First-principles data

compound, space group, system, experiment, theory, EA [eV]
brannerite-type MgV2O6(20-1) surface, "C2/m, monoclinic", "O-terminated, with V beneath, from the bulk band edges", -, HSE06, 6.09
InNbO4, C2/m, "(110) surface, ending in O over O and In, from the bulk band edges", -, r²SCAN, 3.35
SnS(021) surface, "Cmcm, orthorhombic", "Sn-terminated, with S beneath, from the bulk band edges", "SnS (Pnma): electron affinity 3.65 eV (single crystal, 300 K, XPS and IPES)", r²SCAN+rVV10, 3.98
LiNbO2, P63/mmc, "(10-11) surface, ending in half a plane of Li over Nb, from the bulk band edges", -, r²SCAN, 1.71
defect chalcopyrite HgGa2S4(100) surface, "I-4, tetragonal", "terminated by half a layer of S, with half a layer of S and HgGa2 beneath, from the bulk band edges", -, r²SCAN, 5.09
Bi2Cu2O2TeSe(101) surface, "P4mm, tetragonal", "Se-terminated, with Cu beneath, from the bulk band edges", -, HSE06, 4.58
Rb2PdH4(101) surface, "P4_2/mnm, tetragonal", "Rb-terminated, with 2 H beneath, from the bulk band edges", -, r²SCAN, 0.99
Ba2Sn3O8, C2/m, "(100) surface, ending in Ba over O, from the bulk band edges", -, HSE06, 0.07
BaTa2V2O11, R-3m, "(10-14) surface, ending in half a plane of Ta2O6 over V, from the bulk band edges", -, HSE06, 4.94
InSe(100) surface, "Pnnm, orthorhombic", "Se-terminated, with In and Se beneath, from the bulk band edges", "InSe (layered, R3m): electron affinity 4.45 eV (few layers)", HSE06, 5.48
Sr2SiO4(111) surface, "Fddd, orthorhombic", "Sr-terminated, with O beneath, from the bulk band edges", -, HSE06, -1.55
LaY3S6(001) surface, "P2_1/m, monoclinic", "S-terminated, with YS beneath, from the bulk band edges", -, r²SCAN, 3.79
KPO2F2(100) surface, "Pnma, orthorhombic", "terminated by half a layer of F, with PO2, F, K, half a layer of F and K beneath, from the bulk band edges", -, r²SCAN, 2.38
yttrium aluminium monoclinic (Y4Al2O9), -, "(011)-oriented surface, terminated by half a layer of O, with half a layer of O and Al beneath, from the bulk band edges", -, r²SCAN, 1.52
Na3As-type Na3P(10-10) surface, -, "terminated by half a layer of Na, with Na2P beneath, from the bulk band edges", -, r²SCAN, 1.76
cubic InP(110) surface, "F-43m, cubic", "InP-terminated, with InP beneath, from the bulk band edges", "electron affinity 4.38 eV (single crystal, (110) face, photoelectric threshold minus gap)", HSE06, 4.15